DFT-PBEsol gives IrGe₂ (C2/m, no. 12) a cell volume per atom of 16.3 Å3/atom. PET-OMat-S (machine-learned potential) gives Al₅Co₄Mn (P4/mmm, no. 123) (+0.75% uniaxial deformation along [100]) a cell volume per atom of 11.9 Å3/atom. DFT-PBEsol gives MnSrAs (P4/nmm, no. 129) (under 4.5 GPa) a computed band gap of 0.00 eV. rVV10 predicts that C₂₂H₁₂S₄ (P1̄, no. 2) (under 4 GPa) (remark: doubtful: the cell isn't fully relaxed) has a harmonic average of the effective mass of holes over crystal directions of 3.497 mₑ. DFT-PBEsol predicts that cubic PZO (Pm3̄m, no. 221) (remark: doubtful) has a harmonic average of the effective mass of holes over crystal directions of 0.454 mₑ. hybrid DFT (HSE06) gives zircon-type ytterbium arsenate (-3% uniaxial deformation along [001]) a lattice parameter a of 7.022 Å, a unit-cell edge length c of 6.035 Å, a mass density of 6.963 g cm⁻³, a mean distance to the closest neighbouring atom of 1.779 Å, a d_min(Yb–first shell) of 2.267 Å and a longest Yb–X distance (X = first-shell neighbor) of 2.320 Å. In the lab, unstrained YbAsO4 (I41/amd) shows a = 6.971, c = 6.24 Å (diffraction). DFT-PBEsol predicts that L12 Pd₃V (+4.5% axial strain along [001] at fixed cross-section) has a net magnetization of 0.32 μB per atom. MS1 predicts that carbon disulfide (CS₂) (Cmce, no. 64) (remark: doubtful) has an average electron effective mass of 2.11 mₑ. DFT (r2SCAN) gives Sr2CaSnO (P4/mmm) a formation energy of -1.72 eV atom⁻¹. r2SCAN-L predicts that AlCoRuZr (F4̄3m, no. 216) has a formation energy of -0.62 eV atom⁻¹. hybrid DFT (HSE06) predicts that niobium monoselenide (NbSe) (P6̄m2, no. 187) has a density of states N(E) averaged over approximately EF ± 0.2 eV of 0.538 states/eV per atom and a Fermi velocity averaged over the Fermi surface of 6.443 10⁵ m/s. DFT-PBEsol gives InNiSr (Pnma, no. 62) a softest optical mode frequency at q = 0 (negative if unstable) of 67.48 cm⁻¹. rMS-RPBEl predicts that InAuMn (I4mm, no. 107) (remark: doubtful: it includes the strain energy of another functional's geometry) has a formation energy of -0.11 eV atom⁻¹. evGW0@PBEsol predicts that gallium dibromide (GaBr₂) (C2/m, no. 12) has a computed minimum direct energy gap of 4.480 eV and a median of the energy distribution of optical transitions of 9.024 eV. DFT (r2SCAN) gives Sr2LaTaO6 (C2/m) (-1% biaxial strain in the (001) plane) an average electron effective mass of 0.78 mₑ. hybrid DFT (HSE06) gives Rh2AgCu3 (P4/mmm) (remark: doubtful) a softest optical mode frequency at q = 0 (negative if unstable) of 75.77 cm⁻¹.